{"formula": "monoclinic MgMnF4", "sg": "P2_1/c", "xc": "r²SCAN+rVV10", "maximum spin magnetic moment on a single atom [μ_B]": 4.413}
{"formula": "rock-salt chromium nitride", "sg": "Fm-3m", "case": "(001) face, film thickness 18.2 Å", "xc": "HSE06", "remark": "not the ground state", "maximum spin magnetic moment on a single atom [μ_B]": 2.929}
{"formula": "monoclinic MnSn2O2Cl2", "sg": "C2/m", "case": "atomically thin sheet, 1 ML", "xc": "LDA", "remark": "not the ground state", "maximum spin magnetic moment on a single atom [μ_B]": 4.331}
{"formula": "tetragonal Na3CoO2", "sg": "P4_2/mnm", "case": "(100) face, film thickness 13.9 Å", "xc": "HISS", "maximum spin magnetic moment on a single atom [μ_B]": 1.866}
{"formula": "Zr3O", "case": "film, in (11-20) orientation,, thickness ~11 Å, Ti replacing the outermost Zr atoms", "xc": "HISS", "maximum spin magnetic moment on a single atom [μ_B]": 1.268}
{"formula": "rhombohedral CaIn2SnO6", "sg": "R3", "case": "neutral In vacancy (site 1 of 2), 30 atoms per supercell", "xc": "r2SCAN", "remark": "doubtful: the cell, or its vacuum, may be too small for this result", "maximum spin magnetic moment on a single atom [μ_B]": 0.827}
{"formula": "GdTl9Te6", "sg": "I4/m", "xc": "r²SCANh", "maximum spin magnetic moment on a single atom [μ_B]": 7.092}
{"formula": "Cr3GaHfSe8", "sg": "R3m", "xc": "TM", "maximum spin magnetic moment on a single atom [μ_B]": 2.961}
{"formula": "Sr3EuMg4Bi8", "sg": "Amm2", "xc": "HSE06", "maximum spin magnetic moment on a single atom [μ_B]": 7.026, "mixing energy relative to EuMgBi2 and SrMgBi2 in the I4/mmm structure [meV atom⁻¹]": -0.060}
{"formula": "triclinic Ba2LaRuO6", "sg": "P-1", "xc": "BLYP", "remark": "not the ground state", "maximum spin magnetic moment on a single atom [μ_B]": 1.874, "lab value": "ordered moment 1.96 μB (powder, for Ru, neutron diffraction)"}
{"formula": "M-type GdTaO4", "sg": "C2/c", "xc": "PBEsol+SOC", "maximum spin magnetic moment on a single atom [μ_B]": 6.743, "maximum magnitude of the site-projected orbital moment [μ_B]": 0.015}
{"formula": "VSnSe4", "case": "atomically thin sheet", "xc": "HSE06", "maximum spin magnetic moment on a single atom [μ_B]": 1.613}
{"formula": "FePd2Zn", "case": "film, in (110) orientation,, thickness ~8 Å, Ga replacing the outermost Zn atoms", "xc": "HSE06", "maximum spin magnetic moment on a single atom [μ_B]": 3.507}
{"formula": "orthorhombic Fe5CoPd4", "sg": "Pmmm", "xc": "HSE06", "maximum spin magnetic moment on a single atom [μ_B]": 3.547}
{"formula": "monoclinic CuIrCl6", "sg": "C2/m", "xc": "HSEsol", "maximum spin magnetic moment on a single atom [μ_B]": 0.642}
{"formula": "rutile molybdenum dioxide", "sg": "P4_2/mnm", "xc": "HISS", "maximum spin magnetic moment on a single atom [μ_B]": 1.369}
{"formula": "monoclinic BaCuCoF6", "sg": "C2", "case": "(100) face, film thickness 8.4 Å", "xc": "HISS", "maximum spin magnetic moment on a single atom [μ_B]": 2.701}
{"formula": "monoclinic Hf2Co4Ga3", "sg": "C2/m", "case": "(010) face, film thickness 6.4 Å", "xc": "PBEsol", "remark": "doubtful", "maximum spin magnetic moment on a single atom [μ_B]": 0.222}
{"formula": "Sr2FeAlO6", "sg": "P4/mmm", "case": "Ge substituting for Al, 1 in 4", "xc": "r²SCAN+rVV10", "maximum spin magnetic moment on a single atom [μ_B]": 2.889}
{"formula": "rhombohedral NaCrSe2", "sg": "R3m", "case": "(11-20) face, film thickness 7.4 Å", "xc": "LDA", "maximum spin magnetic moment on a single atom [μ_B]": 3.425}
{"formula": "monoclinic CuAsF5", "sg": "C2/c", "xc": "rVV10", "remark": "not the ground state", "maximum spin magnetic moment on a single atom [μ_B]": 0.730}
{"formula": "wolframite-type magnesium tungstate", "case": "substitutional Mo impurity at the Mg site, 1/4 substitution", "xc": "HISS", "remark": "doubtful: differences from other cells or methods may come from unequal k-meshes, smearings or other settings", "maximum spin magnetic moment on a single atom [μ_B]": 1.983}
{"formula": "triclinic MoTlOI4", "sg": "P1", "xc": "N12", "remark": "not the ground state; doubtful: the moment doesn't fit the electron count, so bands are partly filled on this k-mesh", "maximum spin magnetic moment on a single atom [μ_B]": 0.647}
{"formula": "cubic AgCo4MnSe8", "sg": "F-43m", "xc": "HSE06", "maximum spin magnetic moment on a single atom [μ_B]": 4.296}
{"formula": "cubic manganese hexafluorotitanate", "sg": "Fm-3m", "xc": "LDA", "maximum spin magnetic moment on a single atom [μ_B]": 4.755}
{"formula": "orthorhombic RbAgH2Br4", "sg": "I222", "case": "substitutional S impurity at the Br site, 1/16 substitution", "xc": "PBEsol", "remark": "doubtful: the result may have an error that comes from the set-up or the analysis", "maximum spin magnetic moment on a single atom [μ_B]": 0.180}
{"formula": "tetragonal K2CuNiF6", "sg": "I4/mmm", "xc": "r2SCAN", "maximum spin magnetic moment on a single atom [μ_B]": 1.760}
{"formula": "monoclinic MoGaO3", "sg": "C2/c", "xc": "N12", "remark": "not the ground state", "maximum spin magnetic moment on a single atom [μ_B]": 2.442}
{"formula": "SrCoO6At", "sg": "P312", "case": "neutral H interstitial, 27-atom cell", "xc": "TASK", "remark": "doubtful: differences from other cells or methods may come from unequal k-meshes, smearings or other settings", "maximum spin magnetic moment on a single atom [μ_B]": 3.209}
{"formula": "tetragonal YbFe2Ge2", "sg": "I4/mmm", "case": "(100) face, film thickness 3.9 Å", "xc": "PBEsol", "maximum spin magnetic moment on a single atom [μ_B]": 1.873}
{"formula": "rhombohedral manganese(II) nitride", "sg": "R-3c", "case": "(0001) face, film thickness 6.8 Å", "xc": "r2SCAN", "remark": "doubtful: two programs disagree under PBEsol", "maximum spin magnetic moment on a single atom [μ_B]": 3.508}
{"formula": "monoclinic VMn2Se3", "sg": "Pm", "xc": "SCAN+rVV10", "remark": "doubtful: the cell isn't fully relaxed", "maximum spin magnetic moment on a single atom [μ_B]": 4.062}